According to PET-OMat-S (machine-learned potential), Y2Co2CPb2 (space group C2/m, No. 12) (remark: without LO-TO splitting) has a highest phonon wavenumber at q = 0 (without LO–TO splitting) of 906 1/cm. According to PBEsol, U2Ta (space group I4/mmm) has a heat of formation of 0.20 eV atom⁻¹. According to r2SCAN, Sr2RuPt3Si4 (space group P-4m2) has a ρ_calc of 8.961 g/cc, a mean nearest-neighbor separation of 2.606 angstrom, an a-axis length of 4.215 angstrom, a lattice constant c of 10.16 angstrom and a mean bond length between the Ru site and its 4 nearest neighbours of 2.449 angstrom. At the r2SCAN level, CoMn7B4 (space group Amm2, No. 38) (remark: doubtful) shows an average DOS within approximately ±0.4 eV of the Fermi level of 0.685 states/eV per atom, a spin polarization near the Fermi level of 5.76 % and a maximum atom-resolved spin moment of 2.619 μB. At the mBEEF level, MnAg2 (space group C2/m, No. 12) ((010) biaxial strain, ε = +1.5%) shows a net magnetic moment μ of 0.00 μB/atom. At the r2SCAN+D3(BJ) level, AlHBrI (space group P-3m1, No. 164) shows a heat of formation of -0.32 eV atom⁻¹. At the HSE06 level, BeCd6Te7 (space group R3, No. 146) shows an average volume per atom of 33.0 Å³ per atom. At the PBEsol level, MgTiCl6 (space group R-3, No. 148) shows an average volume per atom of 22.0 Å³ per atom. According to r2SCAN+rVV10, HfTi4Se5Te5 (space group P3m1, No. 156) has an a-axis length of 3.702 angstrom, a lattice constant c of 32.22 angstrom, a ρ_calc of 6.090 g/cc and a mean nearest-neighbor separation of 2.661 angstrom. At the PBEsol level, MnFe8Ru3Pd4 (space group P4mm, No. 99) (remark: doubtful) shows an average volume per atom of 12.3 Å³ per atom. According to PBEsol, La5ScSb6 (space group C2/m) has an average volume per atom of 32.0 Å³ per atom. At the WC level, Cu2AlGaSSe3 (space group P1) shows a calculated band gap of 0.64 eV. According to SevenNet-0 (machine-learned potential), ZnHfO3 (space group R3c, No. 161) has a heat of formation of -2.67 eV atom⁻¹. At the HISS level, C3H6N8 (space group P-1) (-1% biaxial strain in the (001) plane) (remark: doubtful) shows a directional harmonic mean hole mass ⟨1/mh*⟩⁻¹ of 2.493 m_e. At the r2SCAN level, Sc4Pd3Zn (space group P4/mmm, No. 123) shows a calculated band gap of 0.00 eV. At the GW (G0W0 from r2SCAN) level, GeSiCSn (space group I212121) (+2% uniaxial strain along [010], other dimensions held) shows a calculated band gap of 0.93 eV. According to optB88-vdW, Au2CuSn (space group Fm-3m, No. 225) (pressurized to 4 GPa) has an average DOS within approximately ±0.2 eV of the Fermi level of 0.263 states/eV per atom and a Fermi-surface average of vF of 8.992 10⁵ m/s. According to PET-OMat-S (machine-learned potential), TiNiGe (space group P-62m, No. 189) has a bulk modulus of 153 GPa. In the lab, CdS (F-43m) at ambient pressure shows a volume of 24.81 Å³/atom (diffraction). According to PBEsol, cadmium(II) sulfide (CdS) (space group R3m, No. 160) (pressurized to 1.5 GPa) has an average volume per atom of 24.1 Å³ per atom. According to BEEF-vdW, GaBiS2 (space group C2/c, No. 15) has an average DOS within approximately ±0.4 eV of the Fermi level of 0.109 states/eV per atom. According to LDA, Cs2H2Te (space group C2/c, No. 15) ((010) biaxial strain, ε = +2%) (remark: doubtful) has an effective mass of electrons of 0.64 m_e. At the HSE12s level, IrN2 (space group P21/c) (-1% uniaxial strain along [010]) shows a calculated smallest valence-to-conduction band gap at the same k-point of 1.719 eV. At the r2SCAN level, TiPdHg2 (space group P4/mmm, No. 123) (remark: not the ground state) shows an average volume per atom of 18.6 Å³ per atom. In the lab, Ca2SnO4 (Pbam) shows a volume of 13.02 Å³/atom (diffraction). At the mBEEF level, dicalcium stannate (Ca2SnO4) (space group I4/mmm, No. 139) shows an average volume per atom of 14.0 Å³ per atom.